| compound | space group | system | theory | remark | result | lab value |
|---|---|---|---|---|---|---|
| Ti₃HfCN₃ | P4/mmm, #123 | - | DFT-PBE | - | unit cell dimension a 4.346 Å; unit-cell edge length c 4.396 Å | - |
| scheelite strontium tungstate | I4₁/a, #88 | point defect N_O, 6.25% N substitution | DFT-r2SCAN | - | unit cell dimension a 5.456 Å; unit-cell edge length c 11.99 Å; average nearest-neighbor distance at the doped site 1.859 Å; volumetric strain based on volume per atom 0.784 % | - |
| KFe₂S₃ | Cmcm, #63 | - | DFT-PBEsol | doubtful | unit cell dimension a 8.520 Å; unit-cell edge length b 10.70 Å; unit-cell edge length c 5.086 Å | a = 9.047, b = 11.005, c = 5.422 Å (powder, on the paper's own axes) |
| Sc₃Al₂N₅ | C2/m, #12 | - | DFT-PBEsol | - | unit cell dimension a 10.09 Å; unit-cell edge length b 3.048 Å; unit-cell edge length c 7.494 Å | - |
| NbMo2TiN4 | P2/m | W substituting for Mo (site 2 of 2), 25% W | DFT-r2SCAN | - | unit cell dimension a 4.977 Å; unit-cell edge length b 2.870 Å; unit-cell edge length c 5.674 Å; mean dopant–neighbour distance over the 6 closest atoms 2.176 Å; volumetric strain based on volume per atom 0.051 % | - |
| trigonal selenium | P3₁21, #152 | - | DFT-PBE | - | unit cell dimension a 4.521 Å; unit-cell edge length c 5.047 Å | a = 4.364, c = 4.959 Å (trigonal (A8)) |
| SnPt₄Se₁₀ | C2/m, #12 | - | PBE+D3(BJ) | - | unit cell dimension a 11.97 Å; unit-cell edge length b 3.803 Å; unit-cell edge length c 14.04 Å; calculated density 8.977 g/cm³; avg. NN distance rNN 2.535 Å; lattice parameter β (conventional cell) 102.3 degrees | - |
| LuNi2B2C | I4/mmm | O substituting for B, 1 in 10 | DFT-PBEsol | - | unit cell dimension a 3.434 Å; unit-cell edge length c 10.57 Å; average nearest-neighbor distance at the doped site 1.342 Å; volumetric strain based on volume per atom 1.075 % | - |
| Nb₂WMo | P2/m, #10 | point defect Sc_Nb, 25% Sc substitution | DFT-PBE | - | unit cell dimension a 2.836 Å; unit-cell edge length b 4.547 Å; unit-cell edge length c 5.382 Å; mean dopant–neighbour distance over the 8 closest atoms 2.836 Å; volumetric strain based on volume per atom 1.679 % | - |
| HfPdSi | Pnma | - | DFT-PBE | - | unit cell dimension a 6.615 Å; unit-cell edge length b 3.903 Å; unit-cell edge length c 7.618 Å; calculated density 10.57 g/cm³; avg. NN distance rNN 2.582 Å; shortest interatomic distance 2.498 Å | a = 6.57, b = 3.874, c = 7.565 Å (diffraction, on the paper's own axes) |
| BiVC₂ | P3m1, #156 | point defect Zr_V (5-fold site), 12.5% Zr substitution | PBE+D3(BJ) | - | unit cell dimension a 3.494 Å; unit-cell edge length c 11.96 Å; mean dopant–neighbour distance over the 5 closest atoms 2.211 Å; volumetric strain based on volume per atom 2.821 % | - |
| chalcopyrite cadmium tin arsenide | I4̄2d, #122 | - | DFT-r2SCAN | - | unit cell dimension a 6.157 Å; unit-cell edge length c 12.00 Å | a = 6.093 Å |
| TaMoS₃Se | P3m1, #156 | - | PBE+D3(BJ) | - | unit cell dimension a 3.259 Å; unit-cell edge length c 12.15 Å | - |
| Ca3Sr | Pm-3m | - | DFT-r2SCAN | - | unit cell dimension a 5.709 Å; calculated density 1.855 g/cm³; avg. NN distance rNN 4.037 Å; shortest interatomic distance 4.037 Å | - |
| LiBSiO4 | I-4 | Zn at the B position, on 1 of 5 sublattice sites | DFT-r2SCAN | - | unit cell dimension a 4.410 Å; unit-cell edge length c 7.157 Å; mean dopant–neighbour distance over the 4 closest atoms 1.864 Å; volumetric strain based on volume per atom 5.752 % | - |
| Ge3N4 | I-43d | Al substituting for Ge, 1 in 12 | DFT-PBEsol | - | unit cell dimension a 6.819 Å; mean dopant–neighbour distance over the 4 closest atoms 1.865 Å; volumetric strain based on volume per atom 0.347 % | - |
| AlBNAs | Cm, #8 | (101̄0) biaxial strain ε∥ = -1.5%, ordered-cell indexing | DFT-PBEsol | - | unit cell dimension a 5.667 Å; unit-cell edge length b 3.200 Å; unit-cell edge length c 5.675 Å | - |
| rock-salt KCl | Fm-3m | - | DFT-PBE | - | unit cell dimension a 6.382 Å; calculated density 1.905 g/cm³; avg. NN distance rNN 3.191 Å; average nearest-neighbor distance around K (CN = 6) 3.191 Å | a = 6.292 Å (B1), density 1.988 g/cm³ (directly measured bulk density) |
| TiGeSb | P4/nmm, #129 | - | DFT-PBEsol | - | unit cell dimension a 3.675 Å; unit-cell edge length c 8.146 Å | a = 3.702, c = 8.214 Å (295 K, diffraction) |
| BiSb₃Se₃Te₃ | P1, #1 | - | DFT-PBE | - | unit cell dimension a 4.228 Å; unit-cell edge length b 7.293 Å; unit-cell edge length c 10.85 Å | - |
| GeSi₉ | Cm, #8 | - | DFT-r2SCAN | - | unit cell dimension a 12.81 Å; unit-cell edge length b 3.865 Å; unit-cell edge length c 9.462 Å; lattice parameter β (conventional cell) 119.5 degrees | - |
| Bi2Te2Se | P2/m | - | PBE+D3(BJ) | - | unit cell dimension a 7.437 Å; unit-cell edge length b 4.301 Å; unit-cell edge length c 10.20 Å; lattice parameter β (conventional cell) 103.2 degrees | - |
| CdZnS2 | P-4m2 | Au substituting for Cd, 1 in 8 | DFT-r2SCAN | - | unit cell dimension a 3.927 Å; unit-cell edge length c 5.738 Å; volumetric strain based on volume per atom -0.882 % | - |
| Sn2S3Se | Pmc21 | P substituting for Se, 1 in 4 | PBE+D3(BJ) | - | unit cell dimension a 3.696 Å; unit-cell edge length b 6.459 Å; unit-cell edge length c 11.52 Å; mean dopant–neighbour distance over the 3 closest atoms 2.602 Å; volumetric strain based on volume per atom -2.252 % | - |